Calculated properties

Within PBE0@PBE, AlAsO4 (I-4) is found to have a calculated smallest direct gap of 6.980 eV.

Cd3S2Se (P3m1, No. 156) (+1.5% equibiaxial strain in (0001)) was studied in PBE0@PBE, where its calculated smallest direct gap equals 2.213 eV.

ilmenite-type magnesium metasilicate (-3% equibiaxial strain in (0001)) was studied in PBEsol, where its calculated smallest direct gap equals 6.232 eV. As measured, unstrained MgSiO3 (enstatite, Pbca) has a band gap of 8.8 eV (300 K, normal-incidence specular reflectance).

Within HSE06@PBE, Ge4SSe2Te (Pm, No. 6) is found to have a calculated smallest direct gap of 1.049 eV.

Li2SnTeO6 (R3, No. 146) was studied in PBE, where its calculated smallest direct gap equals 1.865 eV. In experiments on Li2SnTeO6 (Pnn2), the band gap is 4.0 eV.

Within PBEsol, Pb2HfTiO6 (Fm-3m, No. 225) (+2.25% equibiaxial strain in (001)) is found to have a calculated smallest direct gap of 2.184 eV.

Within HSE06, a sheet of MoS3 (+0.5% biaxial strain in its plane) is found to have a calculated smallest direct gap of 1.428 eV.

Sc2Ge2Te5 (P-3m1, No. 164) (-0.8% equibiaxial strain in (0001)) was studied in r2SCAN, where its calculated smallest direct gap equals 0.738 eV.

Within LDA, SnC3 (P-4m2) (+1.6% uniaxial strain along [001]) is found to have a calculated smallest direct gap of 0.621 eV.

ordered W0.5Mo0.5O3 (P4/n, No. 85) (uniaxial strain ε = +1% along [100]) was studied in PBE, where its calculated smallest direct gap equals 0.608 eV.

CsCl (cesium chloride) (F-43m, No. 216) was studied in PBEsol, where its calculated smallest direct gap equals 4.775 eV. Experimentally, CsCl (Pm-3m) has a band gap of 8.3 eV.

ordered GeS0.5Se0.5 (R-3m, No. 166) was studied in optB88-vdW (remark: doubtful: the gap is so narrow that the bands may be crossed or inverted), where its calculated smallest direct gap equals 0.083 eV. In experiments on GeS0.5Se0.5 (alloy, Pnma), the smallest direct gap is 1.38 eV (polarised absorption and photoreflectance).